At the PBE level, a free-standing 2D crystal of GeSeSnTe in Pm (1L) (remark: doubtful) shows an E_vac − E_CBM of 3.38 eV.

At the PBEsol level, a (11-20)-oriented surface of BiLiO3 in R-3c (slab thickness = 5.5 Å) (remark: doubtful: it includes the strain energy of another functional's geometry) shows an E_surf of 1.10 J m⁻².

At the PBE level, orthorhombic LaO3Sc in Pnma shows a calculated Eg^dir of 3.975 eV. As measured, it has a band gap of 6.0 eV (onset of optical conductivity).

At the r2SCAN level, a (010) film of CoPtSi2 (about 12 Å thick (on the ordered crystal's own axes), with Pd for the outermost Pt) shows a vacuum work function of 4.34 eV.